When B2 IrSc is calculated with AM05, the ΔHf is -1.0 eV/atom. In the lab, IrSc (Pm-3m) shows a formation enthalpy of -180 kJ/mol (give or take 0.031, by direct synthesis calorimetry). When rock-salt PbSe (Fm-3m) is calculated with DFT (LDA), the ΔHf is -0.5 eV/atom. When it is measured, the formation enthalpy is -103 kJ/mol, or -0.534 eV/atom (cubic). When ErVO4 (I41/amd) is calculated with LAK, the ΔHf is -3.3 eV/atom. We ran HSE06+D3 on cubic Laves phase Ni2Sc and found that its ΔHf is -0.5 eV/atom. As measured, Ni2Sc (Fd-3m) has a formation enthalpy of -0.446 eV per atom (give or take 0.024, by direct synthesis calorimetry). We ran MS2 on ScSI (Pmmn) and found that its ΔHf is -1.8 eV/atom. When BiSeI (Pnma) is calculated with vdW-DF3-opt2, the ΔHf is -0.4 eV/atom. In the lab, it shows a formation enthalpy of -102.4 kJ/mol (powder, 298 K, EMF with an ionic-liquid electrolyte). We ran DFT-PBE on OsCa3LiO6 (R-3c) and found that its ΔHf is -2.3 eV/atom. We ran DFT-PBEsol on roquesite (InCuS2) and found that its ΔHf is -0.5 eV/atom. Experimentally, it has a formation enthalpy of -221.7 kJ/mol, or -0.5744 eV/atom. When BaN6 (P21/m) is calculated with PBE+D3, the ΔHf is -0.2 eV/atom. As measured, it has a formation enthalpy of -22.3 kJ/mol (monoclinic, 298 K). When CsCl-type CuY is calculated with r2SCAN+D4, the ΔHf is -0.2 eV/atom. When it is measured, the formation enthalpy is -39 kJ/mol, or -0.2 eV/atom. We ran HSE06, corrected for spin-orbit coupling on Cs3Sb2Br9 (P-3m1) and found that its ΔHf is -1.3 eV/atom. When HgBaSe2 (Pmc21) is calculated with vdW-DF-cx, the ΔHf is -1.2 eV/atom. When CrOCl (Pmmn) is calculated with revPBE+D3, the ΔHf is -1.6 eV/atom. Experiment gives CrOCl (Pmmn) a formation enthalpy of -566.47 kJ/mol (298 K). When zinc-blende CuCl (F-43m) is calculated with DFT-PBEsol, the ΔHf is -0.4 eV/atom. In experiments on it, the formation enthalpy is -32.5 kcal/mol, or -0.705 eV/atom (298 K). We ran vdW-DF3-opt2 on Ruddlesden-Popper Zr2Ba3S7 (P42/mnm) and found that its ΔHf is -2.0 eV/atom. When chalcopyrite AlAgSe2 is calculated with revTPSS, the ΔHf is -0.6 eV/atom. When AlLa (Cmcm) is calculated with PET-MAD (a learned potential that was trained on r2SCAN), at its own relaxed structure and not DFT's, the ΔHf is -0.5 eV/atom. When alpha-Sn2Hg3K2S8 is calculated with DFT-PBE, the ΔHf is -0.5 eV/atom. We ran DFT (r2SCAN) on ThOSe (P4/nmm) and found that its ΔHf is -3.2 eV/atom. When In2Li2GeS6 (Cc) is calculated with r2SCAN0, the ΔHf is -1.0 eV/atom. When Ta3N5 (Cmcm) is calculated with r2SCAN+D4, the ΔHf is -1.3 eV/atom. In the lab, Ta3N5 (Cmcm) shows a formation enthalpy of -849.8 kJ/mol (powder, high-temperature oxide melt drop solution calorimetry). We ran revPBE+D3 on spinel Cr2HgS4 (remark: D3 may have made this false) and found that its ΔHf is -0.8 eV/atom. When FeI2 (P-3m1) is calculated with HSE06, corrected for spin-orbit coupling, the ΔHf is -0.7 eV/atom. Experimentally, FeI2 (P-3m1) has a formation enthalpy of -27 kcal/mol (298 K). When pyrite-type PtAs2 is calculated with r2SCAN+D4, the ΔHf is -0.6 eV/atom. As measured, it has a formation enthalpy of -176 kJ/mol (give or take 0.051, at 298 K, from decomposition pressures by torsion effusion). When RbTiO5P (Pna21) is calculated with RPBE, the ΔHf is -2.4 eV/atom. We ran BLYP on ThO2 (Fm-3m) and found that its ΔHf is -4.1 eV/atom. Experiment gives it a formation enthalpy of -293.2 kcal/mol, or -4.238 eV/atom (face-centered cubic, 298 K). When Mn3Sm2Sb4S12 (C2/m) is calculated with LAK, the ΔHf is -1.0 eV/atom. We ran RPBE on Cd4As2Br3 (Pa-3) and found that its ΔHf is -0.5 eV/atom. When rhombohedral Bi2Te3 (R-3m) is calculated with optB86b-vdW, the ΔHf is -0.2 eV/atom. In the lab, Bi2Te3 (R-3m) shows a formation enthalpy of -77.4 kJ/mol, or -0.16 eV/atom (298 K). We ran SCAN on CsLiSO4 (Pnma) and found that its ΔHf is -2.1 eV/atom. When Cs2CuCl4 (Pnma) is calculated with r2SCAN+D3, the ΔHf is -1.7 eV/atom. When B2 PtSc is calculated with DFT-PBE, the ΔHf is -1.2 eV/atom. When PtSc (Pm-3m) is measured, the formation enthalpy is -209.6 kJ/mol.